We ran DFT-r2SCAN on MnNi2In2 (P-3m1) and found that its ΔE_f is -0.18 eV per atom.
We ran r2SCAN+rVV10 on CsSc3Te5 (C2/m) and found that its ΔE_f is -1.50 eV per atom.
We ran r2SCAN+rVV10 on magnesium fluoride (MgF2) (Pnma) and found that its ΔE_f is -3.77 eV per atom. Experiment gives MgF2 (P42/mnm) a formation enthalpy of -263.5 kcal/mol (single crystal, 298 K).
We ran DFT-r2SCAN on Mg2O12Zr5 (P-1) and found that its ΔE_f is -3.55 eV per atom.
We ran DFT-r2SCAN on Rh2Si2Sm (I4/mmm) and found that its ΔE_f is -1.19 eV per atom.
We ran r2SCAN+U+rVV10 on strontium peroxide (SrO2) (I4/mmm) and found that its ΔE_f is -2.20 eV per atom. Experiment gives it a formation enthalpy of -153.6 kcal/mol (298 K).
When β-sulfuric anhydride is calculated with DFT-r2SCAN, the ΔE_f is -1.12 eV per atom. In experiments on it, the formation enthalpy is -105.92 kcal/mol (β, 298 K).
We ran DFT-r2SCAN on Pd3Au (P63/mmc) and found that its ΔE_f is -0.03 eV per atom.
When pyrite-type stannic oxide (Pa-3) is calculated with DFT-HSE06, the ΔE_f is -1.57 eV per atom. In the lab, SnO2 (P42/mnm) shows a formation enthalpy of -582.96 kJ/mol, or -2.014 eV/atom.
When AsCu2LiS4 (I-42m) is calculated with DFT-HSE06, the ΔE_f is -0.52 eV per atom.
When Ag2K2PdTe3 (P4/nmm) is calculated with r2SCAN+rVV10, the ΔE_f is -0.59 eV per atom.
When AgAl6B60La11 (P4/mmm) is calculated with DFT-r2SCAN, the ΔE_f is -0.57 eV per atom.
We ran DFT-r2SCAN on HNi7Si16 (R3m) (spin-unpolarized) and found that its ΔE_f is -0.20 eV per atom.
When TlIn3O4(OH)4 (P-1) is calculated with HSE06+D3, the ΔE_f is -1.31 eV per atom.
We ran DFT-r2SCAN on Se4Te2W3 (Cmcm) and found that its ΔE_f is -0.43 eV per atom.
We ran DFT-PBEsol on GeO6TiZr (P321) and found that its ΔE_f is -2.77 eV per atom.
When Bh CoPt (P-6m2) is calculated with DFT-r2SCAN, the ΔE_f is -0.05 eV per atom. Experimentally, CoPt (P4/mmm) has a formation enthalpy of -26.8 kJ/mol, or -0.139 eV/atom (ordered).
We ran DFT-r2SCAN on CoMn8NiPt6 (Cmcm) and found that its ΔE_f is -0.58 eV per atom.
We ran r2SCAN+rVV10 on AgAl2CuS4 (I-4) and found that its ΔE_f is -0.92 eV per atom.
We ran DFT-r2SCAN on ScWN (P4/nmm) and found that its ΔE_f is -1.28 eV per atom.
When F2Ge3Se5 (P-1) is calculated with r2SCAN+rVV10, the ΔE_f is -0.82 eV per atom.
We ran DFT-r2SCAN on Sc2CSe (P63/mmc) and found that its ΔE_f is -1.38 eV per atom.
When Al4Mo (Im-3m) is calculated with DFT-r2SCAN, the ΔE_f is -0.05 eV per atom.
When titanium monosilicide (TiSi) (I41/amd) is calculated with DFT-r2SCAN, the ΔE_f is -0.78 eV per atom. Experimentally, TiSi (orthorhombic, Pnma) has a formation enthalpy of -39.2 kcal/mol.
We ran DFT-r2SCAN on Cu3Au-type Ni3Sn and found that its ΔE_f is -0.13 eV per atom. Experiment gives Ni3Sn (P63/mmc) a formation enthalpy of -93.8 kJ/mol.
When BeLi5O8SiV (P-42m) is calculated with DFT-r2SCAN, the ΔE_f is -2.61 eV per atom.
When Ga3Ge4Ru4 (P-4c2) is calculated with DFT-r2SCAN, the ΔE_f is -0.30 eV per atom.
When KMgTeCl (P21/c) is calculated with r2SCAN+rVV10, the ΔE_f is -1.65 eV per atom.
When Ba2K2Te3 (I213) is calculated with r2SCAN+rVV10, the ΔE_f is -1.69 eV per atom.
We ran DFT-r2SCAN on Ca17CuMo5O36Re (P1) and found that its ΔE_f is -2.83 eV per atom.
We ran r2SCAN+rVV10 on BeSe2Zn (P-4m2) and found that its ΔE_f is -0.86 eV per atom.
When BeSiN2 (Pca21) is calculated with DFT-r2SCAN, the ΔE_f is -1.40 eV per atom.